Calculated properties

| compound | symmetry | case | measured | method | result |
|---|---|---|---|---|---|
| β-copper(I) tetraiodomercurate(II) | I-42m | -3% [001] uniaxial strain | unstrained Cu2HgI4 (I-42m): volume = 32.45 Å³/atom (diffraction) | GFN1-xTB (tight binding) | average volume per atom 33.2 Å³ per atom |
| As2 In4 P1 Sb1 | R3m | - | - | HLE16 | theoretical band-gap energy 0.00 eV |